formula & symmetry & system & theory & remark & result & measured \\
\hline
HfTiCN & P3m1, trigonal & - & DFT (PBE) & - & volume 11.2 Å³ per atom & - \\
LaCeCl6 & P-6 & - & DFT (PBE) & - & lattice constant a 7.608 Å; lattice constant c 4.303 Å; density 3.786 g/cm³; mean distance to the nearest neighbour 2.931 Å; mean distance from Cl to its 11 nearest neighbours 3.302 Å & - \\
NiBr$_2$ & - & 2D form, two layers, turned 180°, Br over a deeper Br & DFT (PBE) & - & largest spin moment on one atom 1.406 μB & - \\
BiSbSe$_3$ & - & 2D form, two layers, parallel, Se over Se & hybrid DFT (HSE06) & doubtful: it includes the strain energy of another functional's geometry & binding energy of the two layers -0.040 J/m² & - \\
SiSe2 & Ibam & - & PBE+D3(BJ) & - & static dielectric constant 7.0 & - \\
Na$_2$SiO$_3$ & Cmc2$_1$, orthorhombic & - & DFT (LDA) & - & volume 12.3 Å³ per atom & volume 12.58 Å³/atom (diffraction) \\
CaLaPbSn$_5$ & Pmm2, orthorhombic & 3 + 3 superlattice & PET-OMat-S (machine-learned potential) & - & volume 28.1 Å³ per atom & - \\
Pd4SnPbGe2 & Pm & 1 + 1 superlattice & DFT (r2SCAN) & - & mean distance from Sn to its 8 nearest neighbours 2.884 Å; mean distance from Pb to its 8 nearest neighbours 2.927 Å & - \\
FeW & Pm$\bar{3}$m, cubic & 1 + 1 superlattice & PET-OMat-S (machine-learned potential) & - & bulk modulus 235 GPa & - \\
AlInGa2Sb4 & Pm, #6 & 1 + 1 superlattice & PET-OMat-S (machine-learned potential) & - & formation energy -0.12 eV per atom & - \\
LaTeF & P6$_3$mc, hexagonal & - & PET-MAD-S 1.6 (machine-learned potential) & - & bulk modulus 51 GPa & - \\
CuPt & P4/mmm & 1 + 1 superlattice & PET-MAD-S 1.6 (machine-learned potential) & - & volume 13.5 Å³ per atom & - \\